DFT results

## NbMoCN (space group P3m1, #156), uniaxial [1-100] strain of +3%, laterally clamped
DFT-PBEsol results
density of electronic states g(E) within roughly 0.2 eV on either side of the Fermi level: 0.312 states/eV per atom
strain-induced change in total energy: 14.49 meV per atom
stress along the uniaxial loading direction (positive for tension): 14.53 GPa

## ordered Zr0.25Hf0.75O2 (space group C222, #21)
rSCAN results
remark: doubtful
directional harmonic mean hole mass ⟨1/mh*⟩⁻¹: 1.923 m_e

## NbTi3C4 (space group R-3m), -2% biaxial strain in the (0001) plane
GFN1-xTB (tight binding) results
strain-induced change in total energy: 11.35 meV per atom
average in-plane stress (tensile positive): -10.21 GPa

## WMoS3O (space group P1, #1)
DFT-PBEsol results
remark: doubtful: the cells may differ in a second way, such as a distortion that only some of them made, so their differences needn't come from the stated change
formation energy: -0.87 eV atom⁻¹

## TiMo2 (space group I4/mmm, #139)
DFT-PBEsol results
cell volume per atom: 15.3 Å^3/atom

## CaCNP (space group R3m, #160)
vdW-DF-cx results
remark: doubtful: it includes the strain energy of another functional's geometry
formation energy: -0.45 eV atom⁻¹

## EuGe2-type calcium disilicide (space group P-3m1, #164), -0.75% isotropic strain within the (11-20) plane
MACE-MPA-0 (machine-learned potential) results
remark: without LO-TO splitting
highest Γ-point phonon frequency: 396 cm-1
expt.: unstrained CaSi2 (layered Zintl phase, R-3m): highest zone-centre phonon = 415 cm⁻¹ (powder, Raman spectroscopy)

## PbGe4Se2Te3 (space group Cm)
DFT-PBEsol results
cell volume per atom: 25.6 Å^3/atom

## B2 AuZn (space group Pm-3m, #221)
DFT-PBE results
cell volume per atom: 16.2 Å^3/atom
expt.: volume = 15.48 Å³/atom (diffraction)

## InB2N3 (space group P3m1, #156), under uniaxial strain of -2.4% in the [0001] direction
DFT-PBEsol results
remark: doubtful: the gap is so narrow that the bands may be inverted
directional harmonic mean hole mass ⟨1/mh*⟩⁻¹: 0.854 m_e

## Hf2ZrV2S10 (space group R3m, #160)
DFT-PBEsol results
maximum local spin moment: 1.608 Bohr magnetons

## VZr2NbSi4 (space group Pmmm, #47)
DFT-PBE results
density of electronic states g(E) within roughly 0.2 eV on either side of the Fermi level: 0.544 states/eV per atom

## CuBiTeCl2 (space group Cmcm, #63)
MS2 results
effective mass of electrons: 0.37 m_e

## RuPd2NiGe4 (space group Pm)
MACE-MPA-0 (machine-learned potential) results
cell volume per atom: 15.5 Å^3/atom

## LaScAl2O6 (space group R3, #146)
DFT-PBEsol results
theoretical minimum direct band gap: 4.501 eV

## zinc-blende CdSe (space group F-43m), +1% biaxial strain in the (001) plane
r2SCAN+rVV10 results
directional harmonic mean hole mass ⟨1/mh*⟩⁻¹: 0.213 m_e
strain-induced change in total energy: 0.626 meV per atom
average in-plane stress (tensile positive): 0.383 GPa
expt.: unstrained CdSe (P63mc): hole mass = 0.6 m_e

## AgCu2Sn (space group Pmm2, #25)
DFT (LDA) results
theoretical band gap: 0.00 eV

## Li2TaNbO6 (space group R-3)
HSE06@PBE results
theoretical band gap: 4.74 eV

## PbHgSe2 (space group R3m, #160)
PBE+D3 results
effective mass of electrons: 0.90 m_e

## PbSnS2 (space group R-3m, #166), +1.5% isotropic strain within the (11-20) plane
WC results
cell volume per atom: 25.1 Å^3/atom

## In2Ga2P2SbAs (space group Cm)
PET-MAD-S 1.6 (machine-learned potential) results
polycrystalline shear modulus in the Voigt-Reuss-Hill approximation: 32.66 GPa
Hill-averaged Young's modulus: 82.94 GPa
maximum phonon frequency at Γ (simulation cell): 341.2 cm-1
total energy minus that of the Pm configuration in which 62% of pairs are unlike: 17.05 meV per atom
Poisson's ratio (Voigt–Reuss–Hill average): 0.270
empirical-model Hv: 4.932 GPa

## AgCuPdSn (space group Pmm2, #25), fixed AgCuNiSn cell
DFT-PBE results
density of electronic states g(E) within roughly 0.2 eV on either side of the Fermi level: 0.299 states/eV per atom

## potassium tetrachloropalladate(II) (K2PdCl4) (space group P4/mmm, #123)
HSE06@PBE results
theoretical minimum direct band gap: 3.100 eV
expt.: optical gap = 1.83 eV (single crystal, 8 K, optical absorption)

## PbH2GeO4 (space group I-42d, #122)
SevenNet-l3i5 (machine-learned potential) results
cell volume per atom: 12.1 Å^3/atom

## BaNiInF7 (space group C2/c, #15)
PBE+U results
a: 9.730 angstrom
b-axis lattice constant: 9.687 angstrom
unit-cell parameter c: 7.859 angstrom
∠(a, c) of the conventional cell: 128.2 deg

## NaNbO3 (space group Pm-3m)
hybrid DFT (HSE06) results
theoretical band gap: 2.82 eV
expt.: optical gap = 3.29 eV (cubic, powder, polymerised gel synthesis, UV-visible absorption)

## yttrium nitride (YN) (space group P63/mmc, #194), atoms initially in the NiAs-type arrangement
DFT (r2SCAN) results
remark: doubtful: it includes the strain energy of another functional's geometry
energy difference ΔE vs. the rock salt (B1) structure: 360.2 meV per atom

## Sr2ScS3F (space group I4mm, #107), at p = 1.5 GPa
DFT-PBE results
theoretical minimum direct band gap: 1.832 eV

## silicon carbide (SiC) (space group P-6m2, #187)
hybrid DFT (HSE06) results
theoretical band gap: 2.56 eV
expt.: SiC (4H polytype, P63mc): band gap = 3.26 eV

## WC-type tantalum nitride, -3% isotropic strain within the (0001) plane
MACE-MPA-0 (machine-learned potential) results
cell volume per atom: 10.4 Å^3/atom
expt.: unstrained TaN (P-6m2): volume = 10.78 Å³/atom (diffraction)

## ordered SnZr0.5Ti0.5O3 (space group R3m, #160)
DFT-PBE results
formation energy: -2.37 eV atom⁻¹

## GaAlO3 (space group R3m, #160)
DFT-PBE results
cell volume per atom: 10.0 Å^3/atom